| crystal | space group | case | method | remark | result | observed |
|---|---|---|---|---|---|---|
| strontium dioxide (SrO2) | No. 71 | - | PET-MAD-S 1.6 (machine-learned potential) | - | mean atomic volume 15.2 Å^3/atom | SrO2 (I4/mmm): volume 13.76 Å³/atom (diffraction) |
| BiTlAlAsTe4 | No. 10 | - | DFT-LDA | - | near-Fermi-level density of states (DOS, window half-width ≈ 0.4 eV) 0.310 states/eV per atom; modulus of rigidity (Hill average) 27.76 GPa; VRH Young's modulus 69.12 GPa; highest phonon frequency at q = 0 for the cell used in the calculation 155.9 1/cm; Poisson's ratio νH in the Hill approximation 0.245; polycrystalline P-wave velocity 3.340 km/s | - |
| Nb2WVC4 | Cm | - | PET-OMat-S (machine-learned potential) | - | lowest zone-center optical phonon frequency (negative if imaginary) 146.2 1/cm | - |
| Cd2Mg2S3Se | No. 156 | - | HSE | - | mean atomic volume 24.9 Å^3/atom | - |
| Ga2In2S3Se | No. 8 | +2% (100) biaxial strain | HSE06+D3(BJ) | - | calculated bandgap 1.40 eV | - |
| Mg2CaEuSr2 | No. 139 | - | HSE | not the ground state | calculated bandgap 0.00 eV | - |
| AgCuCo4Ti6 | No. 139 | - | optPBE-vdW | - | near-Fermi-level density of states (DOS, window half-width ≈ 0.4 eV) 1.188 states/eV per atom; spin polarization near the Fermi level 16.65 %; largest local magnetic moment (spin contribution) 0.718 μ_B; formation energy referenced to the P4/mmm phases of Ti3Co2Cu and Ti3Co2Ag 16.26 meV/atom | - |
| Pt6VTiSc4 | No. 12 | - | GGA-PBEsol | - | lowest zone-center optical phonon frequency (negative if imaginary) -31.06 1/cm | - |
| MoN2 | P63/mmc | +1.2% uniaxial strain along [11-20] | GGA-PBEsol | - | mean atomic volume 9.4 Å^3/atom | - |
| AuLa3N3 | No. 123 | - | r²SCAN | - | mean atomic volume 18.5 Å^3/atom | - |
| matlockite-type BaFCl | - | +2.4% [001]/[110] shear strain | GGA-PBEsol | without LO-TO splitting | top zone-centre optical mode 283 1/cm | - |
| RbAsCl3F | No. 1 | - | GGA-PBEsol | - | E_f -1.49 eV per atom | - |
| MgCd2S2Se | Imm2 | - | HSE | - | calculated bandgap 2.39 eV | - |
| PbAg2SrCl6 | No. 148 | at p = 3 GPa | AM05 | - | calculated bandgap 3.04 eV | - |
| AlCuI4 | No. 82 | - | Hartree-Fock | - | mean atomic volume 51.0 Å^3/atom | - |
| CaRhNiSi2 | I-4m2 | +1.2% uniaxial strain along [110] | HSE | - | near-Fermi-level density of states (DOS, window half-width ≈ 0.2 eV) 0.446 states/eV per atom; strain energy per atom 0.881 meV/atom; uniaxial stress (tension positive) 1.313 GPa | - |
| GaZn2AgS4 | No. 121 | - | PET-OMat-S (machine-learned potential) | - | second-order elastic constant C44 35.24 GPa; Poisson's ratio νH in the Hill approximation 0.321; polycrystalline P-wave velocity 4.836 km/s; speed of sound (shear waves, polycrystal) 2.485 km/s; θD^el 299.7 K | - |
| GaCoMg | No. 107 | - | SevenNet-0 (machine-learned potential) | doubtful: it relaxed to a cell whose proportions differ from the given one's by over 8% | bulk modulus B 90 GPa | - |
| Sn6PtPdSr2 | No. 38 | - | HISS | - | near-Fermi-level density of states (DOS, window half-width ≈ 0.4 eV) 0.274 states/eV per atom; formation energy referenced to the I4mm phases of SrPdSn3 and SrPtSn3 3.155 meV/atom | - |
| GeBi2Se4 | No. 166 | at p = 1 GPa | HSE | - | calculated bandgap 0.76 eV | - |
| VLuYAsO8 | No. 119 | - | HSE | - | calculated lowest direct band-gap energy E_dir 5.046 eV | - |
| Cs2AlF5 | P4/mmm | - | HSE | - | E_f -3.37 eV per atom | - |
| CdLaZn4 | No. 123 | - | PET-OMAD-S (machine-learned potential) | - | E_f -0.13 eV per atom | - |
| ZrHfN2 | R-3m | on the lattice of YHfN2 | r²SCAN | - | ρλ figure of merit for c-axis transport 11.13 10⁻¹⁶ Ω m² | - |
| Al2RaBr6 | No. 146 | - | PET-MAD-S 1.6+D3(BJ) (machine-learned potential) | - | highest phonon frequency at q = 0 for the cell used in the calculation 443.8 1/cm | - |
| AlZnY2C | No. 123 | - | PET-OMat-S (machine-learned potential) | - | bulk modulus B 87 GPa | - |
| M'-lutetium orthotantalate | - | - | optB88-vdW | - | E − E(C2/c) -2.63 meV/atom | - |
| Sr3AsBr3 | Pm-3m | - | r²SCAN | without LO-TO splitting | top zone-centre optical mode 151 1/cm | - |
| Zr3As4 | No. 220 | - | GGA-PBEsol | without LO-TO splitting | top zone-centre optical mode 237 1/cm | - |
| Cu2RhHf3 | No. 123 | - | TM | - | near-Fermi-level density of states (DOS, window half-width ≈ 0.2 eV) 1.079 states/eV per atom | - |
| PbSTe | No. 186 | lattice parameters set to SnSTe values | HSEsol | - | near-Fermi-level density of states (DOS, window half-width ≈ 0.2 eV) 0.750 states/eV per atom | - |
| BAl3P2Sb2 | No. 8 | - | GGA-PBEsol | - | lowest zone-center optical phonon frequency (negative if imaginary) 38.39 1/cm | - |